First-principles data

crystal, symmetry, measured, functional, remark, result
MgMn3TiO8, P1, -, HSE06, -, theoretical min. direct gap 2.47 eV
tetragonal LiYOSe, #129, -, HSE06, -, theoretical min. direct gap 3.58 eV; theoretical band gap including spin-orbit coupling 3.45 eV
hexagonal LuNbN2, #194, -, HSE06, -, theoretical min. direct gap 0.74 eV; theoretical band gap including spin-orbit coupling 0.63 eV; theoretical lowest direct bandgap including spin-orbit interaction 0.63 eV
trigonal Li3HoBiSb, #156, -, HSE06, 4f levels left out, theoretical min. direct gap 1.27 eV
cubic Tl2TiCl6, #225, -, r2SCAN+rVV10, -, theoretical min. direct gap 2.35 eV; theoretical band gap including spin-orbit coupling 2.17 eV
hexagonal VW3Se8, #187, -, HSE06, -, theoretical min. direct gap 0.41 eV
Ga(NO2)(NO3)4, C2, -, HSE06, -, theoretical min. direct gap 3.72 eV; theoretical band gap including spin-orbit coupling 3.72 eV
monoclinic NaMnI3, #11, -, HSE06, -, theoretical min. direct gap 3.67 eV; theoretical band gap including spin-orbit coupling 3.42 eV
BaP3, C2/m, -, HSE06, -, theoretical min. direct gap 0.61 eV; theoretical band gap including spin-orbit coupling 0.49 eV; theoretical lowest direct bandgap including spin-orbit interaction 0.61 eV
monoclinic C10H6N2O4Se2, #14, -, HSE06, -, theoretical min. direct gap 1.88 eV; theoretical band gap including spin-orbit coupling 1.88 eV
orthorhombic Ti2IBr3, #31, -, HSE06, -, theoretical min. direct gap 2.64 eV; theoretical band gap including spin-orbit coupling 2.54 eV
orthorhombic Am2OCl8, #71, -, HSE06, -, theoretical min. direct gap 0.97 eV
orthorhombic Tl3US4, #65, -, HSE06, -, theoretical min. direct gap 1.02 eV
monoclinic Ba2CaCuGa2F14, #15, -, HSE06, -, theoretical min. direct gap 5.21 eV
triclinic C20H18B2N2O12, #2, -, HSE06, -, theoretical min. direct gap 4.16 eV; theoretical band gap including spin-orbit coupling 4.13 eV
orthorhombic K4CaSi3O9, #40, -, r2SCAN, -, theoretical min. direct gap 4.97 eV
tetragonal MgTe, #87, MgTe (F-43m): band gap 3.5 eV (quoted in the Experimental column of Table 1); MgTe (phase not stated): band gap 3.5 eV (approximate), HSE06, -, theoretical min. direct gap 3.30 eV; theoretical band gap including spin-orbit coupling 3.11 eV; theoretical lowest direct bandgap including spin-orbit interaction 3.11 eV
YMoN3, P21/m, -, HSE06, -, theoretical min. direct gap 2.31 eV; theoretical band gap including spin-orbit coupling 2.23 eV
orthorhombic LiAc4AgO8, #65, -, HSE06, -, theoretical min. direct gap 2.10 eV; theoretical band gap including spin-orbit coupling 1.75 eV; theoretical lowest direct bandgap including spin-orbit interaction 2.00 eV
triclinic CuTa2O6, #2, CuTa2O6 (phase not stated): band gap 2.4 eV (approximate), HSE06, -, theoretical min. direct gap 4.16 eV; theoretical band gap including spin-orbit coupling 3.93 eV
hexagonal Rb2USi3O9, #176, -, HSE06, -, theoretical min. direct gap 3.55 eV
Li6NI2Br, I4/m, -, HSE06, -, theoretical min. direct gap 3.67 eV; theoretical band gap including spin-orbit coupling 3.53 eV; theoretical lowest direct bandgap including spin-orbit interaction 3.60 eV
orthorhombic BaH2At, #69, -, HSE06, -, theoretical min. direct gap 3.76 eV; theoretical band gap including spin-orbit coupling 3.22 eV; theoretical lowest direct bandgap including spin-orbit interaction 3.26 eV
Ba2SrSb2, P21/c, -, HSE06, -, theoretical min. direct gap 1.85 eV; theoretical band gap including spin-orbit coupling 1.72 eV; theoretical lowest direct bandgap including spin-orbit interaction 1.80 eV